Simulation summary

compound	symmetry	system	method	remark	electron work function [eV]	experiment
Nb-Au compound NbAu	Cmme, orthorhombic	(100) slab, 3.6 Å film	GGA-PBEsol	-	4.40	-
WCr2	-	(001) film, about 13 Å thick	GGA-PBEsol	-	3.88	-
Lu-Pt-Sn compound LuPtSn	P-62m, hexagonal	(10-10) slab, 19.1 Å film	r²SCAN	-	3.61	-
Ca-Ag-Ga compound CaAg3Ga3	P2_1/m, monoclinic	(010) slab, 8.7 Å film	vdW-DF-C09	-	3.70	-
Nb2Te3	C2/m	(100) surface, 12.4 Å film	v2-sregTM	-	4.64	-
1T-TiTe2	P-3m1	sheet, 2 layers	rev-vdW-DF2	-	5.08	TiTe2 (1T-CdI2 type, P-3m1): work function 5.5 eV ((001) face, very-low-energy electron diffraction)
In-Al compound In8Al	I4/mmm, tetragonal	(100) slab, 15.2 Å film	DFT-LDA	-	4.00	-
Ag-In compound AgIn	-	thin film exposing the (100) face, about 13 Å thick (on the ordered crystal's own axes)	r²SCAN	-	4.05	-
V5Ir4Pt	P4/mmm	(110) surface, 7.7 Å film	vdW-DF3-opt1	-	5.03	-
rubidium tungsten chloride RbWCl6	R-3m, rhombohedral	(11-20) slab, 4.7 Å film	r²SCAN	-	5.17	-
yttrium platinum telluride Y5PtTe4	I4/mmm, tetragonal	(110) slab, 6.0 Å film	r²SCAN	-	3.28	-
IrCu	P4/nmm	(100) surface, 10.8 Å film	GGA-PBEsol	-	4.92	-
Sr-Pd-Cu compound Sr3PdCu	-	thin film exposing the (010) face, about 8 Å thick (on the ordered crystal's own axes)	GGA-PBEsol	-	2.69	-
titanium molybdenum selenide TiMoSe4	-	As_Se center (next to 1 Mo and 2 Ti) in a sheet, 12.5% As	WC	doubtful	5.42	-
hafnium molybdenum silicide HfMoSi	P-62m, hexagonal	(10-10) slab, 18.2 Å film	r²SCAN	-	4.09	-
Y-Au-Ag compound Y2AuAg3	P4mm, tetragonal	(110) slab, 5.2 Å film	SOGGA	-	3.37	-
Y-Co-Sn compound Y3Co2Sn3	C2/m, monoclinic	(010) slab, 8.6 Å film	AM05	-	3.69	-
platinum cobalt germanide PtCoGe	-	thin film exposing the (010) face, about 9 Å thick (on the ordered crystal's own axes), with Ru for the outermost Co	HSE	doubtful	4.75	-
ZrSeTe	C2/m, monoclinic	freestanding sheet, 1 layer	rev-vdW-DF2	-	5.16	-
Ca-Y-Ag-Al compound CaYAgAl	F-43m, cubic	(110) slab, 5.1 Å film	EV93	-	2.80	-
La-Pd-Ni-Cu compound La2PdNiCu	P2_1/m, monoclinic	(010) slab, 6.2 Å film	GGA-PBEsol	-	3.16	-
Ti-Ru-Pt compound Ti3Ru2Pt	P4/mmm, tetragonal	(101) slab, 5.9 Å film	DFT-LDA	-	3.53	-
copper zinc arsenide CuZnAs	F-43m, cubic	(110) slab, 8.1 Å film	HSE	doubtful: this k-mesh is coarse for a metal	4.62	-
Cr2Mn3Al	P4/mmm	(110) surface, 4.0 Å film	GGA-PBEsol	doubtful	4.79	-